Calculated properties

Formula  Space group  Case  Functional  Remark  Result  expt.
TeSe$_{2}$  #166  +3% isotropic strain within the (0001) plane  vdW-DF-C09  -  elastic strain energy 11.75 meV per atom; half-trace of the in-plane stress tensor (compression negative) 2.204 GPa  -
lutetium orthotantalate  #119  -  DFT-HSE06  -  volume per atom 14.3 Å³/atom  LuTaO4 (P2/c): volume 11.92 Å³/atom (diffraction)
orthorhombic tritantalum pentanitride  -  +1.5% isotropic strain within the (010) plane  DFT-PBEsol  -  elastic strain energy 7.569 meV per atom; half-trace of the in-plane stress tensor (compression negative) 6.316 GPa  -
Cu$_{3}$Pt  #65  -  DFT-r2SCAN  -  bulk modulus K 188 GPa  -
CsCl-type KH  Pm-3m  +1.2% biaxial strain in the (001) plane  DFT-PBEsol  -  ε$_{s}$ 11.6  -
L21 SnRu$_{2}$Mn  -  -  DFT-HSE06  not the ground state  heat of formation -0.25 eV/atom  -
Cs3LaY2S6  Cm  -  r2SCAN+SOC  doubtful: it includes the strain energy of another functional's geometry  heat of formation -2.16 eV/atom  -
Al$_{2}$InLuO$_{6}$  #164  -  SevenNet-l3i5 (machine-learned potential)  -  frequency of the lowest Γ-point optical mode (negative values denote imaginary frequencies) 84.89 cm-1  -
InTlSr$_{2}$BrCl$_{5}$  #1  -  DFT-HSE06  doubtful: it includes the strain energy of another functional's geometry  ΔE$_{mix}$ vs. R3 Sr$_{2}$TlInBr$_{6}$ and R3 Sr$_{2}$TlInCl$_{6}$ 0.746 meV per atom  -
Ta$_{5}$HfC$_{6}$  #164  -  DFT-HSE06  -  calculated band-gap energy 0.00 eV  -
YCaTeSe  #160  -  DFT-r2SCAN  -  heat of formation -1.92 eV/atom  -
Ti$_{4}$Ag  #139  -  DFT-HSE06  -  calculated band-gap energy 0.00 eV  -